1. Cu2Ge (space group Fm-3m): WC softest optical mode frequency at q = 0 (negative if unstable) 155.7 cm^-1
2. Cd3MgTe4 (space group Pmm2): DFT-r2SCAN softest optical mode frequency at q = 0 (negative if unstable) 33.75 cm^-1, average lattice thermal conductivity at room temperature 4.785 W/(m K), average lattice thermal conductivity of the isotopically pure crystal at room temperature 4.862 W/(m K)
3. SnPb3S4 (space group R-3m), +1.2% biaxial strain in the (0001) plane: DFT-PBEsol softest optical mode frequency at q = 0 (negative if unstable) 30.25 cm^-1
4. Cd4SSeTe2 (space group R3m), at 3 GPa: SevenNet-l3i5 (machine-learned potential) softest optical mode frequency at q = 0 (negative if unstable) 38.28 cm^-1
5. GaScN2 (space group R-3m), +2% uniaxial strain along [0001]: DFT-PBEsol softest optical mode frequency at q = 0 (negative if unstable) 122.5 cm^-1, average lattice thermal conductivity at room temperature 9.043 W/(m K), basal-plane (⊥ c) lattice thermal conductivity at room temperature 9.849 W/(m K), phonon thermal conductivity along the c-axis at room temperature 7.431 W/(m K), average lattice thermal conductivity of the isotopically pure crystal at room temperature 9.080 W/(m K)
6. Ge4SSe3 (space group Pmmm): DFT-PBEsol softest optical mode frequency at q = 0 (negative if unstable) -105.2 cm^-1
7. IrAsTe (space group Pmn21): SevenNet-0 (machine-learned potential) softest optical mode frequency at q = 0 (negative if unstable) 49.15 cm^-1
8. In2Ga2AlAs5 (space group I-4m2), -0.8% biaxial strain in the (001) plane: DFT-PBEsol softest optical mode frequency at q = 0 (negative if unstable) 45.13 cm^-1
9. GaRuSc2 (space group P4/mmm), at 1.5 GPa: DFT-r2SCAN softest optical mode frequency at q = 0 (negative if unstable) 135.2 cm^-1
10. Li2O (space group Fm-3m), +4.5% uniaxial strain along [001]: BLYP softest optical mode frequency at q = 0 (negative if unstable) 378.7 cm^-1, ⟨ε_∞⟩ 2.780, isotropically averaged refractive index n(λ → ∞) 1.667, birefringence Δn (n_e − n_o) -0.002; vs measured: unstrained Li2O (Fm-3m): electronic permittivity = 2.68 (infrared reflectivity), refractive index = 1.644 (at 589.3 nm, 293 K)
11. Ca4SeS5 (space group Cm), on the lattice of Ba4SeS5: DFT-r2SCAN softest optical mode frequency at q = 0 (negative if unstable) -58.27 cm^-1, isotropically averaged refractive index n(λ → ∞) 2.261
12. AgPd2W (space group P4/mmm): DFT-HSE06 softest optical mode frequency at q = 0 (negative if unstable) 89.03 cm^-1
13. Zn4SSe2Te (space group I-42m): BEEF-vdW softest optical mode frequency at q = 0 (negative if unstable) 69.98 cm^-1
14. PbLaO2Br (space group I4mm), +2% biaxial strain in the (001) plane, other dimensions held: DFT-PBEsol softest optical mode frequency at q = 0 (negative if unstable) 52.91 cm^-1, ⟨ε_∞⟩ 5.050, isotropically averaged refractive index n(λ → ∞) 2.247, birefringence Δn (n_e − n_o) -0.127
15. SrNiZnAl2 (space group I4mm): HSEsol softest optical mode frequency at q = 0 (negative if unstable) 116.0 cm^-1
16. Ga2InP3 (space group Cmc21), +1.2% biaxial strain in the (100) plane: DFT-PBEsol softest optical mode frequency at q = 0 (negative if unstable) 52.35 cm^-1
17. LaScTa2O8 (space group C2): DFT-PBEsol softest optical mode frequency at q = 0 (negative if unstable) 81.98 cm^-1, ⟨ε_∞⟩ 5.118, isotropically averaged refractive index n(λ → ∞) 2.262
18. Be2Ba3As4 (space group C2/m): DFT-PBEsol softest optical mode frequency at q = 0 (negative if unstable) 63.39 cm^-1
19. Gd4P3Sb (space group Cmmm): DFT-r2SCAN softest optical mode frequency at q = 0 (negative if unstable) 75.15 cm^-1
20. anosovite-type tritantalum pentanitride: DFT-r2SCAN softest optical mode frequency at q = 0 (negative if unstable) 87.30 cm^-1, average lattice thermal conductivity at room temperature 13.83 W/(m K), average lattice thermal conductivity of the isotopically pure crystal at room temperature 13.83 W/(m K)
21. AlAu6Ta (space group P4/mmm), on the lattice of TaPt6Al: DFT-HSE06 softest optical mode frequency at q = 0 (negative if unstable) 70.10 cm^-1
22. Al2PAs (space group P3m1), -1.5% uniaxial strain along [0001]: DFT-PBEsol softest optical mode frequency at q = 0 (negative if unstable) 79.50 cm^-1, ⟨ε_∞⟩ 8.900, isotropically averaged refractive index n(λ → ∞) 2.983
23. Y6TeS12 (space group R-3): PET-OMat-S (machine-learned potential) softest optical mode frequency at q = 0 (negative if unstable) 73.39 cm^-1
24. SnIn2ZnN4 (space group I-42m): DFT-r2SCAN softest optical mode frequency at q = 0 (negative if unstable) 129.8 cm^-1
25. Ag2Au (space group C2/m): DFT-r2SCAN softest optical mode frequency at q = 0 (negative if unstable) 48.49 cm^-1
26. Sn2La4Ca2AsN (space group I4/mmm): DFT-PBEsol softest optical mode frequency at q = 0 (negative if unstable) -31.28 cm^-1
27. FeRuZrSc (space group F-43m), -2.25% biaxial strain in the (001) plane, other dimensions held: DFT-r2SCAN softest optical mode frequency at q = 0 (negative if unstable) 200.0 cm^-1
28. AuLi3 (space group Pm-3m): DFT-r2SCAN softest optical mode frequency at q = 0 (negative if unstable) 187.8 cm^-1
29. TbNaO2 (space group I41/amd), +1% biaxial strain in the (001) plane, other dimensions held: PET-OMat-S (machine-learned potential) softest optical mode frequency at q = 0 (negative if unstable) 78.50 cm^-1
30. NbCuAg2Te4 (space group P-42m): PET-OMAD-S (machine-learned potential) softest optical mode frequency at q = 0 (negative if unstable) 41.46 cm^-1, average lattice thermal conductivity at room temperature 2.473 W/(m K), basal-plane (⊥ c) lattice thermal conductivity at room temperature 2.240 W/(m K), phonon thermal conductivity along the c-axis at room temperature 2.938 W/(m K), average lattice thermal conductivity of the isotopically pure crystal at room temperature 2.490 W/(m K)
31. AlSb (space group P63/mmc), +2% biaxial strain in the (0001) plane, other dimensions held: MACE-MPA-0 (machine-learned potential) softest optical mode frequency at q = 0 (negative if unstable) 71.31 cm^-1
32. PbZn2YMg (space group I-4m2): DFT-PBEsol softest optical mode frequency at q = 0 (negative if unstable) 65.89 cm^-1